Comparing methods with experiment: lattice constant a

NaTbO2 (I41/amd)
- lab: 4.631 Å (α-LiFeO2 type)
- calculated, PBEsol: 4.609 Å

Cu3AgV4O12 (Im-3)
- lab: 7.279 Å (300 K, powder diffraction)
- lab: 7.279 Å (300 K, diffraction)
- calculated, r2SCAN: 7.237 Å

CoAl2O4 spinel
- lab: 8.1 Å (H1_1 (spinel type), diffraction)
- lab: 8.112 Å (spinel)
- calculated, LDA: 8.01 Å
- calculated, PBEsol: 8.084 Å
- calculated, PBE: 8.166 Å
- calculated, PBE+U: 8.179 Å
- calculated, r2SCAN: 8.089 Å

Cs2KLaF6 (Fm-3m)
- lab: 9.65 Å (cubic elpasolite)
- calculated, HSE06: 9.787 Å

C16 Zr2Ni (I4/mcm)
- lab: 6.509 Å (303 K, powder XRD)
- lab: 6.487 Å (diffraction)
- calculated, HSE06: 6.413 Å
- calculated, PBE0: 6.433 Å
- calculated, revTPSS: 6.445 Å
- calculated, r2SCAN: 6.471 Å
- calculated, PBEsol: 6.423 Å
- calculated, HSEsol: 6.372 Å
- calculated, PBE: 6.503 Å
- calculated, optB86b-vdW: 6.455 Å

O3-NaRhO2
- lab: 3.097 Å (diffraction)
- calculated, r2SCAN: 3.121 Å
- calculated, PBEsol: 3.122 Å

TlO4Cl (F-43m)
- lab: 7.72 Å (cubic, high-temperature phase, above 266 C)
- calculated, r2SCAN: 7.548 Å
- calculated, PBE: 7.784 Å

rock-salt HoSb
- lab: 6.13 Å (NaCl type)
- lab: 6.131 Å (NaCl type)
- calculated, PBEsol: 6.127 Å

L21 Zr2TiAl
- lab: 6.842 Å
- calculated, PBEsol: 6.748 Å
- calculated, r2SCAN: 6.855 Å

Zr3Ni20B6 (Fm-3m)
- lab: 10.594 Å (Cr23C6 type (tau))
- calculated, PBE: 10.68 Å

PtPb (P63/mmc)
- lab: 4.26 Å (powder X-ray diffraction)
- lab: 4.258 Å (anti-NiAs type, 298 K)
- calculated, RPBE: 4.434 Å
- calculated, PBEsol: 4.301 Å
- calculated, optB88-vdW: 4.387 Å
- calculated, HSE06: 4.277 Å
- calculated, MS2: 4.281 Å
- calculated, PBE: 4.387 Å
- calculated, LDA: 4.257 Å
- calculated, r2SCAN: 4.324 Å

Ba2SnO4 (I4/mmm)
- lab: 4.13 Å
- lab: 4.146 Å (powder X-ray diffraction)
- lab: 4.14 Å (K2MgF4 type)
- calculated, PBE: 4.224 Å